DFT results

monoclinic Rb2In2H3 (C2/m), start: r²SCAN by GW (G₀W₀@r2SCAN) => calculated bandgap 1.24 eV
LiLuHgTe3 (R3m) by HSE => calculated bandgap 1.18 eV
hexagonal SrTa2O6 (strontium metatantalate) (P63/mcm) by HSE => calculated bandgap 5.97 eV; vs expt.: SrTa2O6 (orthorhombic, Pnma): band gap = 4.4 eV
tetragonal CsGa4As3Se2 (P-4m2) by DD-r2SCANH with spin-orbit coupling => calculated bandgap 1.65 eV
orthorhombic Cs2NaYBi2 (Ibam) by HSE => calculated bandgap 1.31 eV
TlPrTe2 (R-3m) by HSE (remark: 4f levels left out) => calculated bandgap 0.97 eV
NaTl2InF6 (R3) by PBE0 => calculated bandgap 5.81 eV
cubic SnCl2 (tin(II) chloride) (Fm-3m) by HSE => calculated bandgap 3.52 eV; vs expt.: SnCl2 (Pnma): band gap = 3.9 eV
CsHg2I5 (P321) by r2SCAN+rVV10 => calculated bandgap 1.60 eV
cubic K2Pt (Fm-3m) by HSE => calculated bandgap 2.25 eV
Li5Cu2O4(O2)2 (Amm2) by GGA-PBE => calculated bandgap 0.00 eV
Pt2Sn4Bi3 (R-3m) by r²SCAN => calculated bandgap 0.00 eV
tetragonal Fe7SnN2 (P4/mmm) by GGA-PBE => calculated bandgap 0.00 eV
tetragonal LiCrGeO4 (P-4m2) by HSE => calculated bandgap 4.35 eV
triclinic AgPdBr5 (P-1) by HSE => calculated bandgap 0.54 eV
rhombohedral ordered Ga0.5Al1.5O3 (R-3) by HSE => calculated bandgap 6.89 eV; vs expt.: Ga0.5Al1.5O3 (alloy, R-3c): band gap = 7.88 eV (film, XPS energy-loss onset)
monoclinic Rb3Ag3Nb2S8 (C2) by r2SCAN+rVV10 => calculated bandgap 2.17 eV
monoclinic ordered GeSe0.5S1.5 (C2), start: HSE06 by GW (G₀W₀@HSE06) => calculated bandgap 4.03 eV
CaC2-type barium acetylide by r2SCANh => calculated bandgap 2.67 eV
Ba2PbUO6 (Fm-3m) by HSE => calculated bandgap 2.58 eV
cubic Cs2KYBr6 (Fm-3m) by r2SCAN+rVV10 => calculated bandgap 4.84 eV
tetragonal Y2Ti2O5Se2 (I4/mmm) by HSE => calculated bandgap 1.30 eV
orthorhombic Cs2PbF6 (Amm2) by HSEsol => calculated bandgap 4.36 eV
NaPdCrF6 (R3) by r2SCAN+rVV10 => calculated bandgap 1.54 eV
monoclinic CsAgZnF5 (C2/c) by r²SCAN => calculated bandgap 1.13 eV
triclinic CsTlSn2Te6 (P1) by HSE => calculated bandgap 1.57 eV
rhombohedral Tl2Mg(CO3)2 (R-3m) by HSE => calculated bandgap 4.71 eV
orthorhombic Cs5PtAu3 (Aea2) by r²SCAN => calculated bandgap 1.54 eV
monoclinic KCrTi3O8 (Cm) by r²SCAN => calculated bandgap 1.79 eV
hexagonal CaAuSb (P63/mmc) by HSE => calculated bandgap 0.00 eV
trigonal RhPd (P-3m1) by r²SCAN => calculated bandgap 0.00 eV
monoclinic PNH3Cl3 (Cm) by r2SCAN+D4 => calculated bandgap 3.45 eV